Calculated properties

## Cd8S3Te5 (space group P3m1), -1% uniaxial strain along [0001]
DFT-PBEsol results
volume per atom: 30.4 Å³ per atom

## hcp Ru
DFT (r2SCAN) results
volume per atom: 13.5 Å³ per atom
experiment: volume = 13.55 Å³/atom (diffraction)

## WRu3N4 (space group P-3m1)
PET-MAD-S 1.6 (machine-learned potential) results
volume per atom: 10.2 Å³ per atom

## ordered W0.75Mo0.25S2 (space group P-6m2), [0001] axis strained uniaxially by +1.2%
PET-OMAD-S+D3(BJ) (machine-learned potential) results
volume per atom: 16.6 Å³ per atom

## WTa (space group Amm2)
DFT-PBE results
volume per atom: 17.1 Å³ per atom

## SnZnPbSe4 (space group I-4)
PET-MAD-S 1.6+D3(BJ) (machine-learned potential) results
volume per atom: 30.7 Å³ per atom

## Cd2PI (space group R3m), (0001) in-plane biaxial strain of +1.5%
PBE+D3(BJ) results
volume per atom: 31.8 Å³ per atom

## SrAg2BiP (space group I4mm)
PET-OMat-S (machine-learned potential) results
volume per atom: 24.8 Å³ per atom

## NbZrCN (space group R3m)
LAK results
volume per atom: 12.2 Å³ per atom

## La3Si2 (space group P4/mbm)
DFT (LDA) results
volume per atom: 26.1 Å³ per atom

## AgNaO (space group I4/mmm)
DFT (r2SCAN) results
volume per atom: 17.0 Å³ per atom
experiment: volume = 17.43 Å³/atom (diffraction)

## ScYSi2O7 (space group C2), (001) in-plane biaxial strain of +0.5%
PET-OMAD-S (machine-learned potential) results
volume per atom: 12.2 Å³ per atom

## Hf5Te4 (space group I4/m)
DFT-PBEsol results
volume per atom: 23.3 Å³ per atom

## Ga2In4P3As3 (space group Cm), [001] axis strained uniaxially by -2%
DFT (r2SCAN) results
volume per atom: 24.9 Å³ per atom

## ordered Ta0.5Nb0.5Al3 (space group Cmmm)
DFT-PBEsol results
volume per atom: 15.6 Å³ per atom

## LiCs2AsBr6 (space group P4/mmm)
DFT-PBEsol results
volume per atom: 31.3 Å³ per atom

## SnCdCu2O4 (space group P-3m1)
MACE-MPA-0 (machine-learned potential) results
volume per atom: 15.0 Å³ per atom

## ordered KCl0.6Br0.4 (space group Immm)
PET-OMat-S (machine-learned potential) results
volume per atom: 34.6 Å³ per atom

## BaCuF4 (space group Cmc21), -1.5% biaxial strain in the (001) plane
DFT-PBE results
volume per atom: 15.0 Å³ per atom
experiment: unstrained BaCuF4 (Cmc21): volume = 14.46 Å³/atom (diffraction)

## MoTi (space group R-3m), at p = 1.5 GPa
SevenNet-0 (machine-learned potential) results
remark: doubtful: it relaxed to a cell whose proportions differ from the given one's by over 8%
volume per atom: 16.5 Å³ per atom

## Zr2BiKO6 (space group Pmm2), [010] axis strained uniaxially by +3.6%
DFT-PBE results
volume per atom: 15.0 Å³ per atom

## NbW3S4Te4 (space group P3m1)
r²SCAN+D3(BJ) results
volume per atom: 21.6 Å³ per atom

## VTiCl6 (space group P-31m), [0001] axis strained uniaxially by +0.8%
PBE+D3(BJ) results
volume per atom: 23.6 Å³ per atom

## PtAgCuAl (space group Pmmm), at 9 GPa
CHGNet 0.3.0 (machine-learned potential) results
volume per atom: 14.0 Å³ per atom